DFT results

1. defect chalcopyrite HgIn2Te4 (space group I-4): DFT-r2SCAN volume per atom 36 Å³/atom [lab value: volume = 33.81 Å³/atom (diffraction)]
2. As15AuHg8 (space group Cm, No. 8): r2SCAN+rVV10 volume per atom 24 Å³/atom
3. CuGa5O8 (space group F-43m, No. 216): DFT-HSE06 volume per atom 10 Å³/atom
4. Ba3MoN4 (space group Pbca, No. 61): DFT-HSE06 volume per atom 22 Å³/atom
5. B2BaHfO6 (space group R-3c, No. 167): DFT-r2SCAN volume per atom 13 Å³/atom [lab value: B2BaHfO6 (R3c): volume = 13.00 Å³/atom (295 K, diffraction)]
6. CrReV2 (space group Fm-3m, No. 225): DFT-r2SCAN volume per atom 13 Å³/atom
7. CuO3Y (space group Pnma, No. 62): DFT-r2SCAN volume per atom 11 Å³/atom
8. Ag2AlPd2 (space group I4/mmm, No. 139): DFT-PBEsol volume per atom 15 Å³/atom
9. 1T-chromium diselenide: rev-vdW-DF2 volume per atom 20 Å³/atom
10. MgGeAs2 (space group I-42d): r2SCANh volume per atom 24 Å³/atom
11. orthorhombic nickel arsenate: DFT-r2SCAN volume per atom 10 Å³/atom [lab value: volume = 10.51 Å³/atom (diffraction)]
12. MoZn (space group Fd-3m): DFT-r2SCAN volume per atom 14 Å³/atom
13. TlAg16Al8B7S32 (space group I-4): B3LYP volume per atom 20 Å³/atom
14. LiIrB (space group Fddd): DFT-r2SCAN volume per atom 12 Å³/atom [lab value: volume = 12.21 Å³/atom (diffraction)]
15. Ag2InGaTe4 (space group I-4): DFT-r2SCAN volume per atom 32 Å³/atom
16. Ge7Sc3 (space group Cmmm, No. 65): DFT-r2SCAN volume per atom 18 Å³/atom
17. Mg3CdSe4 (space group P-43m): r2SCAN+rVV10 volume per atom 27 Å³/atom
18. AgN12Zr23 (space group Pmm2, No. 25), ISPIN = 1: DFT-r2SCAN volume per atom 16 Å³/atom
19. ordered InAs0.75P0.25 (space group P-43m, No. 215): DFT-r2SCAN volume per atom 28 Å³/atom
20. N5Sc4Ta (space group I4/m, No. 87): DFT-r2SCAN volume per atom 11 Å³/atom
21. InSr2Zn2 (space group C2/c, No. 15): DFT-r2SCAN volume per atom 28 Å³/atom
22. Al4Cu8Er (space group I4/mmm, No. 139): DFT-r2SCAN volume per atom 14 Å³/atom
23. pyrite-type GeN2: DFT-r2SCAN volume per atom 9 Å³/atom
24. B36CaSc17 (space group R-3m, No. 166): DFT-r2SCAN volume per atom 10 Å³/atom